First-principles data

crystal	space group	case	lab value	method	remark	average volume per atom [Å3/atom]
W₂MoSi₄Ge₂	C2	(001)-plane biaxial strain: -3.6%	-	PET-OMAD-S (machine-learned potential)	-	13.2
gallium orthophosphate	Pnma	-	GaPO4 (P3121): volume = 12.74 Å³/atom (293 K, diffraction)	PET-OMat-S (machine-learned potential)	-	11.0
ordered Ge₀.₂₅Si₀.₇₅O₂	C2	-	-	LDA	-	12.9
LiMn₂O₃	C2/c	(100)-plane biaxial strain: +3%	-	PBEsol	not the ground state	9.6
molybdenum monophosphide	P6₃/mmc	-	MoP (P-6m2): volume = 14.35 Å³/atom (diffraction)	LDA	-	14.0
Zr₄CrN₅	I4/m	-	-	PBEsol	-	11.3
ordered CsCl₀.₅Br₀.₅	P4/mmm	(001)-plane biaxial strain: -3%	-	MACE-MPA-0 (machine-learned potential)	-	37.8
rock-salt HfC	Fm-3m	-	-	PBEsol	-	12.3
Ge₂SiN₄	Cc	-	-	PBE	-	11.0
Hf₂TiVN₄	P2/m	-	-	MACE-MPA-0 (machine-learned potential)	-	10.5
ordered TaAs₀.₅P₀.₅	Imm2	-	-	PET-MAD-S 1.6 (machine-learned potential)	-	16.5
InGaAl₂N₄	P-6m2	at 4 gigapascals	-	PBEsol	-	11.3
zinc-blende gallium(III) nitride	F-43m	(001)-plane biaxial strain: +3%	unstrained GaN (P63mc): volume = 11.52 Å³/atom (diffraction)	PBEsol	-	11.7
PdAu	Fd-3m	-	-	PBEsol	-	15.9
tetragonal potassium hexabromostannate(IV)	P4/mnc	-	-	PBE	-	35.5
Mn₃Co₂NiPb₆	Cmmm	-	-	r²SCAN	doubtful	21.4
V₂NbN₃	P-6	(0001)-plane biaxial strain: +0.75%	-	PET-OMAD-S (machine-learned potential)	-	10.0
cubic BZO	Pm-3m	-	volume = 14.73 Å³/atom (diffraction)	PBE	-	15.1
Mo3Fe3Sn2	Amm2	+1.2% uniaxial strain along [001]	-	MACE-MPA-0 (machine-learned potential)	-	15.7
CsAgMnF₆	Imma	-	-	PBE+U	-	17.8
NiZn	R-3m	initial symmetry C2/m	NiZn (Pm-3m): volume = 12.30 Å³/atom (diffraction)	WC	-	11.6
altaite (lead(II) telluride)	-	+1.5% uniaxial deformation along [111]	unstrained PbTe (Fm-3m): volume = 33.36 Å³/atom (120 K, diffraction)	GFN1-xTB (tight binding)	-	30.2
beta-Si3N4	P63/m	-	volume = 10.40 Å³/atom (295 K, diffraction)	LAK	-	10.4
cubic BaTiO3	Pm-3m	-1.2% uniaxial strain along [111]	unstrained BaTiO3 (Pm-3m): volume = 12.86 Å³/atom (diffraction)	PET-OMAD-S (machine-learned potential)	-	12.5
lead zirconate titanate 50/50	P4mm	(001)-plane biaxial strain: -0.8%	-	PBEsol	-	13.4
Y₄HfZrO₁₀	Amm2	(100)-plane biaxial strain: +0.75%	-	PBE	-	15.9
ordered GaP₀.₇₅Sb₀.₂₅	Amm2	-	-	GFN1-xTB (tight binding)	-	23.9
zinc-blende Si₀.₅Sn₀.₅	-	-	-	RPBE	-	28.5
zinc telluride	P6₂22	-	ZnTe (F-43m): volume = 28.08 Å³/atom (diffraction)	r²SCAN	-	25.9
Ti₂IrNi	Fm-3m	-	-	PET-OMat-S (machine-learned potential)	-	14.4
TaNbC2	Imm2	-	-	RPBE	-	11.8
Y₂PdInSn₄	P4/mmm	+3% uniaxial deformation along [110]	-	PBE	-	24.8